First-principles data

[GFN1-xTB (tight binding)] HfGeSi4N8 in Pm: volume = 12.2 A^3/atom
[DFT-LDA] RhCeAs in Pnma: volume = 18.8 A^3/atom; vs experiment: volume 19.92 Å³/atom (diffraction)
[r2SCAN meta-GGA] Sr2CaMgC4O12 in Pm: volume = 11.7 A^3/atom
[PET-OMat-S (machine-learned potential)] Au2Na4SbAs in Amm2: volume = 25.0 A^3/atom
[r2SCAN meta-GGA] orthorhombic BaH2: volume = 18.4 A^3/atom; vs experiment: volume 18.54 Å³/atom (diffraction)
[PBE+D3(BJ)] Hf4S4Te3Se in P1 (remark: doubtful: it relaxed to a cell whose proportions differ from the given one's by over 8%): volume = 25.0 A^3/atom
[PET-OMat-S+D3(BJ) (machine-learned potential)] γ-Y2Si2O7 in P21/c: volume = 13.0 A^3/atom; vs experiment: Y2Si2O7 (C2/m): volume 12.92 Å³/atom (280 K, diffraction)
[optB88-vdW] ordered Sn0.5Ge0.5N in Ima2: volume = 14.8 A^3/atom
[rigid-ion Morse (force field)] rock-salt MnO (remark: not the ground state): volume = 10.9 A^3/atom; vs experiment: volume 10.96 Å³/atom (diffraction)
[PET-MAD-S 1.6 (machine-learned potential)] CaF2 in Fm-3m: volume = 13.5 A^3/atom; vs experiment: volume 13.59 Å³/atom (diffraction)
[GGA-PBEsol] SnZn2GeN4 in Pc: volume = 12.3 A^3/atom
[PBE+D4] hexagonal CdSe: volume = 29.0 A^3/atom; vs experiment: volume 28.05 Å³/atom (diffraction)
[SevenNet-l3i5 (machine-learned potential)] ordered PbS0.2Se0.8 in Immm: volume = 29.5 A^3/atom
[SevenNet-0 (machine-learned potential)] ordered Zr0.5Ti0.5O2 in I-4m2: volume = 13.4 A^3/atom
[rigid-ion Morse (force field)] scheelite-type ZrSiO4: volume = 9.9 A^3/atom; vs experiment: volume 9.81 Å³/atom (diffraction)
[MACE-MPA-0+D3(BJ) (machine-learned potential)] GaAl3In4S4Se4 in Pm: volume = 25.7 A^3/atom
[GGA-PBEsol] AlGaIn3P5 in R3m: volume = 23.3 A^3/atom
[GGA-PBEsol] Cs2SiF6 in Fm-3m: volume = 19.2 A^3/atom; vs experiment: volume 19.52 Å³/atom (diffraction)
[r2SCAN meta-GGA] MoTi3N2 in Imm2: volume = 12.5 A^3/atom
[PBE+D3(BJ)] CuTe2Cl in P21/c: volume = 26.0 A^3/atom; vs experiment: volume 27.39 Å³/atom (diffraction)
[r2SCAN+D3(BJ)] Mg3TeSe2 in Cmc21: volume = 28.0 A^3/atom
[DFT-LDA] ordered Hf0.5Zr0.5C in P4/mmm: volume = 12.2 A^3/atom
[PBEsol+U] NbTa2TiO8 in C2/m: volume = 11.5 A^3/atom
[PBE+D3(BJ)] SnSeS in P1: volume = 24.0 A^3/atom